{"compound": "Al2Cd4AsPN8", "space_group": "Pm, no. 6", "method": "LDA", "orientationally averaged effective hole mass (harmonic average) [mₑ]": 1.337, "mixing enthalpy with respect to Pmn21 Cd2AlPN4 and Pmn21 Cd2AlAsN4 [meV per atom]": 4.736}
{"compound": "CdCaNaSb", "space_group": "F-43m, no. 216", "method": "r2SCAN", "computed Eg (direct) [eV]": 0.241}
{"compound": "PtNO2F6", "space_group": "Cmmm, no. 65", "system": "at 1.5 GPa", "method": "r2SCAN+D3(BJ)", "lowest q = 0 optical phonon frequency ν_opt (minus sign if imaginary) [1/cm]": -271.6}
{"compound": "ordered Mg0.5Cd0.5Te0.75S0.25", "space_group": "Pm, no. 6", "method": "PBEsol", "average volume per atom [Å3/atom]": 33.0}
{"compound": "BaSbO3", "space_group": "P-1, no. 2", "experimental value": "BaSbO3 (breathing-distorted cubic perovskite, Fm-3m): smallest direct gap = 2.54 eV (powder, 300 K, diffuse reflectance spectroscopy)", "method": "HSE06", "computed bandgap [eV]": 1.62}
{"compound": "ScLuSe2", "space_group": "R3m, no. 160", "method": "r2SCAN", "density [g/cm^3]": 7.337, "mean nearest-neighbour distance [Å]": 2.728, "lattice parameter along the a axis [Å]": 3.805, "unit-cell parameter c [Å]": 20.47, "average Lu-site bond length (6 nearest neighbors) [Å]": 2.837}
{"compound": "PbInI2Br", "space_group": "Cm, no. 8", "method": "r2SCAN", "average volume per atom [Å3/atom]": 41.8}
{"compound": "lithium hexafluorosilicate", "space_group": "P-31m, no. 162", "system": "on the lattice of Li2TiF6", "method": "HSE06", "computed bandgap [eV]": 10.38}
{"compound": "B4P2BiSb", "space_group": "P-4m2, no. 115", "method": "r2SCAN", "ΔEf [eV/atom]": 0.21}
{"compound": "FeMn3Hf2", "space_group": "R-3m, no. 166", "system": "+2% uniaxial strain along [0001]", "method": "r2SCAN", "D(E) averaged from about 0.2 eV below to about 0.2 eV above EF [states/eV per atom]": 0.694, "spin polarization P close to the Fermi level [%]": 61.20, "largest on-site spin moment [Bohr magnetons]": 1.978}
{"compound": "Mg2BaAs2", "space_group": "Fddd, no. 70", "method": "PBEsol", "Debye temperature derived from elastic moduli [K]": 241.6}
{"compound": "KNaCaSn", "space_group": "F-43m", "method": "BLYP+D3(BJ)", "average volume per atom [Å3/atom]": 27.9}
{"compound": "ordered Cd0.2Zn0.8S0.6Te0.4", "space_group": "R3m, no. 160", "system": "-1.5% biaxial strain in the (11-20) plane", "method": "PET-OMAD-S (machine-learned potential)", "remark": "without LO-TO splitting", "ω_max(Γ) [1/cm]": 333}
{"compound": "ordered In0.5Al0.5P0.75As0.25", "space_group": "P-4m2, no. 115", "system": "-1.5% uniaxial strain along [110]", "method": "mBEEF", "average volume per atom [Å3/atom]": 23.4}
{"compound": "Ga2CrS4", "space_group": "P-3m1, no. 164", "system": "-0.75% biaxial strain in the (0001) plane", "method": "r2SCAN", "D(E) averaged from about 0.2 eV below to about 0.2 eV above EF [states/eV per atom]": 0.502, "spin polarization P close to the Fermi level [%]": 78.53, "largest on-site spin moment [Bohr magnetons]": 3.633}
{"compound": "ZnCo2Zr2", "space_group": "C2/m, no. 12", "method": "SOGGA", "D(E) averaged from about 0.4 eV below to about 0.4 eV above EF [states/eV per atom]": 0.892}